Computed values

Q: What does PET-MAD-S 1.6 (machine-learned potential) give for HfZrB2 (Pmc21) (remark: without LO-TO splitting)?
A: The highest phonon wavenumber at q = 0 (without LO–TO splitting) is 668 1/cm.

Task: estimate the DFT-r2SCAN result for yttrium hexaboride (Pm$\bar{3}$m, cubic) (remark: without LO-TO splitting).
Answer: highest phonon wavenumber at q = 0 (without LO–TO splitting) 1348 1/cm

Task: estimate the PET-OMat-S (machine-learned potential) result for B2 TiRu (remark: without LO-TO splitting).
Answer: highest phonon wavenumber at q = 0 (without LO–TO splitting) 214 1/cm

Q: What does DFT-PBEsol give for an isolated sheet of WMoSe$_{4}$ (in-plane ε$_{xx}$ = ε$_{yy}$ = +2%) (remark: without LO-TO splitting)?
A: The highest phonon wavenumber at q = 0 (without LO–TO splitting) is 329 1/cm.

In experiments on Si0.5Ge0.5 (diamond-type random alloy, Fd-3m), the highest zone-centre phonon is 490 cm⁻¹ (film, 300 K, Raman scattering).
Task: estimate the DFT-PBEsol result for zinc blende SiGe (biaxially strained by -0.8% in the (110) plane) (remark: without LO-TO splitting).
Answer: highest phonon wavenumber at q = 0 (without LO–TO splitting) 413 1/cm

Task: estimate the DFT-PBE result for Sc$_{5}$InN$_{6}$ (P2/m, monoclinic) (+2% [010] uniaxial strain, lateral dimensions fixed) (remark: without LO-TO splitting).
Answer: highest phonon wavenumber at q = 0 (without LO–TO splitting) 608 1/cm

Q: What does PET-OMAD-S (machine-learned potential) give for CsKAgAuCl$_{6}$ (F$\bar{4}$3m, cubic) (remark: without LO-TO splitting)?
A: The highest phonon wavenumber at q = 0 (without LO–TO splitting) is 276 1/cm.

Q: What does DFT-PBE give for HfV (P$\bar{6}$m2, hexagonal) (remark: without LO-TO splitting)?
A: The highest phonon wavenumber at q = 0 (without LO–TO splitting) is 198 1/cm.

Task: estimate the DFT-PBE result for GaNbC$_{2}$ (P6$_{3}$mc, hexagonal) (remark: without LO-TO splitting).
Answer: highest phonon wavenumber at q = 0 (without LO–TO splitting) 776 1/cm

Task: estimate the DFT-PBEsol result for InGaAl2Sb4 (P3m1) (-3% biaxial strain in the (0001) plane, other dimensions held) (remark: without LO-TO splitting).
Answer: highest phonon wavenumber at q = 0 (without LO–TO splitting) 335 1/cm

Task: estimate the PET-OMat-S (machine-learned potential) result for titanium carbide (Fm$\bar{3}$m, cubic) (same cell size and shape as HfC) (remark: without LO-TO splitting).
Answer: highest phonon wavenumber at q = 0 (without LO–TO splitting) 279 1/cm

Q: What does PET-MAD-S 1.6 (machine-learned potential) give for HfSi$_{4}$C$_{5}$ (I$\bar{4}$, tetragonal) (remark: without LO-TO splitting)?
A: The highest phonon wavenumber at q = 0 (without LO–TO splitting) is 824 1/cm.

Task: estimate the PET-MAD-S 1.6 (machine-learned potential) result for AuZn$_{2}$ (I4/mmm, tetragonal) (remark: without LO-TO splitting).
Answer: highest phonon wavenumber at q = 0 (without LO–TO splitting) 170 1/cm

Q: What does SevenNet-l3i5 (machine-learned potential) give for Cr$_{3}$Fe$_{3}$Sn$_{2}$ (Amm2, orthorhombic) (remark: without LO-TO splitting)?
A: The highest phonon wavenumber at q = 0 (without LO–TO splitting) is 280 1/cm.

When unstrained SrTiO3 (cubic perovskite, Pm-3m) is measured, the highest zone-centre phonon is 546.1 cm⁻¹ (single crystal, 300 K, FTIR reflectivity).
Q: What does PET-MAD-S 1.6 (machine-learned potential) give for STO (Pm$\bar{3}$m, cubic) (same cell size and shape as SrZrO$_{3}$) (remark: without LO-TO splitting)?
A: The highest phonon wavenumber at q = 0 (without LO–TO splitting) is 422 1/cm.

Task: estimate the DFT-PBEsol result for alpha-LiFeO2-type lithium indium oxide (biaxially strained by -2.4% in the (001) plane) (remark: without LO-TO splitting).
Answer: highest phonon wavenumber at q = 0 (without LO–TO splitting) 612 1/cm